DFT results

ordered ZnS$_{0.5}$Se$_{0.5}$ (#115) (under biaxial strain of -2.4% in the (001) plane) was studied in SevenNet-0+D3(BJ) (machine-learned potential), where its volume equals 20.7 Å3/atom.
Within r²SCAN, cubic PbRbI$_3$ (#221) is found to have a volume of 50.9 Å3/atom.
Within BLYP, Ag2YTe2F (Cmmm) is found to have a volume of 28.1 Å3/atom.
Within SevenNet-0 (machine-learned potential), ordered Ta$_{0.5}$Nb$_{0.5}$N (#174) is found to have a volume of 11.7 Å3/atom.
Within PET-OMAD-S (machine-learned potential), TiNbGe4 (F222) (at 10 GPa) is found to have a volume of 14.7 Å3/atom.
Au$_4$Zr$_3$ (#148) was studied in SevenNet-0 (machine-learned potential), where its volume equals 20.0 Å3/atom.
SnSi3C2Ge2 (Cmm2) (at 5 GPa) was studied in GGA-PBEsol, where its volume equals 15.6 Å3/atom.
Within SCAN, cubic SnP is found to have a volume of 21.4 Å3/atom.
Experiment gives GeTe (Fm-3m) a volume of 27.16 Å³/atom (diffraction). Within GGA-PBEsol, cubic GeTe (Fm-3m) is found to have a volume of 25.7 Å3/atom.
Within GGA-PBEsol, SnHfSr$_2$O$_6$ (#83) (under biaxial strain of -1% in the (001) plane) is found to have a volume of 13.2 Å3/atom.
Within PET-OMat-S (machine-learned potential), Ga5AlSb6 (P31m) is found to have a volume of 30.1 Å3/atom.
Within SevenNet-l3i5 (machine-learned potential), ordered In$_{0.5}$Al$_{0.5}$P (#115) is found to have a volume of 23.6 Å3/atom.
ordered Ta$_{0.75}$Nb$_{0.25}$C (#65) (uniaxially strained by -1% along [010]) was studied in MACE-MPA-0 (machine-learned potential), where its volume equals 11.2 Å3/atom.
ordered CdS$_{0.5}$Se$_{0.5}$ (#24) (under biaxial strain of +1% in the (001) plane) was studied in r²SCAN, where its volume equals 27.2 Å3/atom.
Within MACE-MPA-0+D3(BJ) (machine-learned potential), cubic perovskite CaCsF$_3$ is found to have a volume of 19.0 Å3/atom.
In experiments on MgSiO3 (Pbca), the volume is 10.41 Å³/atom (diffraction). Within PET-OMat-S (machine-learned potential), high-temperature clinoenstatite (MgSiO$_3$) (#15) is found to have a volume of 10.5 Å3/atom.
When TiBaS3 (P63/mmc) is measured, the volume is 22.92 Å³/atom (diffraction). TiBaS$_3$ (#99) was studied in GGA-PBEsol, where its volume equals 21.7 Å3/atom.
Na$_2$H$_2$NCl (#6) was studied in GGA-PBE, where its volume equals 14.1 Å3/atom.
In the lab, unstrained ZnS (8-layer polytype, P63mc) shows a volume of 19.71 Å³/atom (diffraction). 8H-ZnS (P63mc) (+1% biaxial strain in the (0001) plane) was studied in GGA-PBEsol, where its volume equals 19.5 Å3/atom.
AlGa$_2$InO$_6$ (#8) (uniaxially strained by -1% along [100]) was studied in SevenNet-l3i5 (machine-learned potential), where its volume equals 11.4 Å3/atom.
Within SevenNet-l3i5 (machine-learned potential), O3-NaCrO2 (R-3m) (remark: not the ground state) is found to have a volume of 10.7 Å3/atom.
Measurements on unstrained GaAs (F-43m) find a volume of 22.59 Å³/atom (diffraction). wurtzite GaAs (under biaxial strain of +2% in the (10$\bar{1}$0) plane) was studied in GGA-PBEsol, where its volume equals 23.3 Å3/atom.
Within vdW-DF-cx, PbSi$_3$C$_2$Ge$_2$ (#156) is found to have a volume of 16.6 Å3/atom.
Ti$_2$BiLuO$_6$ (#123) was studied in PET-OMat-S (machine-learned potential), where its volume equals 12.1 Å3/atom.
Within GGA-PBE, Ni$_{16}$Zr$_6$Si$_7$ (#225) is found to have a volume of 12.9 Å3/atom.
Cs2GeCl3I3 (R3m) was studied in PET-OMAD-S (machine-learned potential), where its volume equals 36.4 Å3/atom.
Within r²SCAN, ordered MgTe$_{0.75}$Se$_{0.25}$ (#215) is found to have a volume of 31.7 Å3/atom.
SnWS$_3$Se (#156) (under biaxial strain of +1% in the (0001) plane) was studied in PBE+D3(BJ), where its volume equals 20.5 Å3/atom.
Ga2AlAs3 (Imm2) (+1.5% biaxial strain in the (001) plane) was studied in r²SCAN, where its volume equals 23.2 Å3/atom.
elpasolite-type InAgCs$_2$F$_6$ (uniaxially strained by -3% along [001]) was studied in r²SCAN, where its volume equals 18.4 Å3/atom.
Cu3AgBr4 (P-43m) (+1% biaxial strain in the (001) plane) was studied in CHGNet 0.3.0+D3(BJ) (machine-learned potential), where its volume equals 23.7 Å3/atom.
Ni$_3$Co$_3$GeSi$_2$ (#6) was studied in GGA-PBEsol, where its volume equals 11.2 Å3/atom.